{"formula": "MnZnO2", "sg": "P3m1", "case": "spins ferromagnetic", "xc": "PBEsol", "lattice constant a [Å]": 3.289, "lattice constant c [Å]": 5.329, "density [g/cm³]": 5.065, "mean distance to the nearest neighbour [Å]": 1.993}
{"formula": "PtSnV2Se8", "sg": "P3m1", "xc": "rev-vdW-DF2", "lattice constant a [Å]": 3.647, "lattice constant c [Å]": 23.00, "density [g/cm³]": 6.564, "mean distance to the nearest neighbour [Å]": 2.572, "shortest distance from Se to its first shell of neighbours [Å]": 2.506, "longest distance from Se to its first shell of neighbours [Å]": 2.693}
{"formula": "Ni", "sg": "Fm-3m", "case": "spins ferromagnetic", "xc": "LDA", "lattice constant a [Å]": 3.423, "density [g/cm³]": 9.716, "mean distance to the nearest neighbour [Å]": 2.421, "experiment": "Ni (Fm-3m): density 8.9 g/cm³ (fibre); Ni (fcc, Fm-3m): a = 3.524 Å"}
{"formula": "CrO18Rb2W5", "sg": "Cmmm", "xc": "PBE+U", "lattice constant a [Å]": 7.501, "lattice constant b [Å]": 12.89, "lattice constant c [Å]": 7.711}
{"formula": "ordered MnHg0.5Cd0.5", "sg": "Fm-3m", "case": "-1.2% strain applied along the [111] axis", "xc": "PBE", "lattice constant a [Å]": 6.569, "density [g/cm³]": 9.909, "mean distance to the nearest neighbour [Å]": 2.818, "shortest distance from Mn to its first shell of neighbours [Å]": 2.818, "longest distance from Mn to its first shell of neighbours [Å]": 2.853, "mean transverse strain [%]": 0.204}
{"formula": "orthorhombic BaO3Pb", "xc": "PBE", "lattice constant a [Å]": 6.132, "lattice constant b [Å]": 8.678, "lattice constant c [Å]": 6.218, "density [g/cm³]": 7.879, "mean distance to the nearest neighbour [Å]": 2.312, "experiment": "a = 6.007, b = 8.476, c = 6.063 Å (diffraction, on the paper's own axes); BaO3Pb (perovskite, Pm-3m): density 8.3 g/cm³"}
{"formula": "KCo2Zn6In3", "sg": "P6/mmm", "xc": "PBE", "lattice constant a [Å]": 8.658, "lattice constant c [Å]": 3.972}
{"formula": "alpha-NiS", "case": "(0001)-plane biaxial strain: +1%", "xc": "PBEsol", "lattice constant a [Å]": 3.440, "lattice constant c [Å]": 5.029, "density [g/cm³]": 5.848, "mean distance to the nearest neighbour [Å]": 2.351, "shortest distance from S to its first shell of neighbours [Å]": 2.351, "longest distance from S to its first shell of neighbours [Å]": 2.351, "experiment": "unstrained NiS (NiAs type, P63/mmc): density 5.5 g/cm³; unstrained NiS (β, B8, P63/mmc): a = 3.42, c = 5.3 Å"}
{"formula": "ordered W0.75Mo0.25B2", "sg": "P3m1", "case": "-1.6% strain applied along the [0001] axis", "xc": "PBE", "lattice constant a [Å]": 3.030, "lattice constant c [Å]": 13.82, "density [g/cm³]": 11.09, "mean distance to the nearest neighbour [Å]": 1.939, "shortest distance from W to its first shell of neighbours [Å]": 2.199, "longest distance from W to its first shell of neighbours [Å]": 2.359}
{"formula": "Tm3Ni7B2", "sg": "P63/mmc", "xc": "PBE", "lattice constant a [Å]": 5.022, "lattice constant c [Å]": 14.23, "experiment": "a = 5.013 Å (298 K)"}
{"formula": "BaCuFeO5Y", "sg": "P4mm", "case": "-1.5% strain applied along the [001] axis", "xc": "LDA", "lattice constant a [Å]": 3.827, "lattice constant c [Å]": 7.251, "density [g/cm³]": 6.656, "mean distance to the nearest neighbour [Å]": 2.038, "shortest distance from Fe to its first shell of neighbours [Å]": 1.829, "longest distance from Fe to its first shell of neighbours [Å]": 1.937, "experiment": "unstrained BaCuFeO5Y (P4mm): a = 3.867, c = 7.656 Å"}
{"formula": "Ga4Al2P3Sb3", "sg": "P-4m2", "case": "+2.4% uniaxial strain along [110]", "xc": "PBE", "lattice constant a [Å]": 4.177, "lattice constant c [Å]": 17.48, "density [g/cm³]": 4.308, "mean distance to the nearest neighbour [Å]": 2.503, "shortest distance from Al to its first shell of neighbours [Å]": 2.448, "longest distance from Al to its first shell of neighbours [Å]": 2.645}